With GGA-PBEsol, we obtain for Ag1 Cu1 Ga2 [I4/mmm] (remark: without LO-TO splitting) a highest phonon wavenumber at q = 0 (without LO–TO splitting) of 169 cm-1.
With GGA-PBEsol, we obtain for Ag2 Hg1 Se2 Si1 Te2 [Fmm2] (remark: without LO-TO splitting) a highest phonon wavenumber at q = 0 (without LO–TO splitting) of 365 cm-1.
With r2SCAN+D3(BJ)-ATM, we obtain for Cl2 Cs2 I2 Mg1 [I4/mmm] (uniaxially strained by -2.25% along [100]) (remark: without LO-TO splitting) a highest phonon wavenumber at q = 0 (without LO–TO splitting) of 213 cm-1.
With r²SCAN, we obtain for double perovskite MgLa2GeO6 (remark: without LO-TO splitting) a highest phonon wavenumber at q = 0 (without LO–TO splitting) of 725 cm-1.
With PET-OMat-S (machine-learned potential), we obtain for Heusler Co2MnGa [Fm-3m] (remark: without LO-TO splitting) a highest phonon wavenumber at q = 0 (without LO–TO splitting) of 259 cm-1. Measurements on Co2MnGa (Fm-3m) find a highest zone-centre phonon of 260 cm⁻¹ (film, room-temperature infrared reflectance and transmittance).
Calculations on BaSi2 [P4332] with HSE (remark: without LO-TO splitting) yield a highest phonon wavenumber at q = 0 (without LO–TO splitting) of 367 cm-1. Experiment gives BaSi2 (orthorhombic, Pnma) a highest zone-centre phonon of 486 cm⁻¹ (film, Raman microscopy).
With PET-OMat-S (machine-learned potential), we obtain for C2 Mg1 Sn1 Ti4 [P-6m2] (remark: without LO-TO splitting) a highest phonon wavenumber at q = 0 (without LO–TO splitting) of 623 cm-1.
With r²SCAN, we obtain for anatase HfO2 [I41/amd] (uniaxially strained by -1% along [001]) (remark: without LO-TO splitting) a highest phonon wavenumber at q = 0 (without LO–TO splitting) of 662 cm-1. Experimentally, unstrained HfO2 (monoclinic, P21/c) has a highest zone-centre phonon of 774 cm⁻¹ (highest Raman-active mode, Raman spectroscopy).
Calculations on Co1 Pd3 [P4/mmm] with MEAM (force field) (remark: without LO-TO splitting) yield a highest phonon wavenumber at q = 0 (without LO–TO splitting) of 295 cm-1.
Calculations on Ge4 Mg1 S1 Se4 [R3m] with r²SCAN (remark: without LO-TO splitting) yield a highest phonon wavenumber at q = 0 (without LO–TO splitting) of 329 cm-1.
Calculations on rhombohedral beta-CuCNS with r²SCAN (remark: without LO-TO splitting) yield a highest phonon wavenumber at q = 0 (without LO–TO splitting) of 2200 cm-1. In the lab, it shows a highest zone-centre phonon of 2173 cm⁻¹ (3-layer polytype, powder, Raman).
With HSE03, we obtain for Ni1 Ti1 Zr1 [P4/nmm] (remark: without LO-TO splitting) a highest phonon wavenumber at q = 0 (without LO–TO splitting) of 305 cm-1.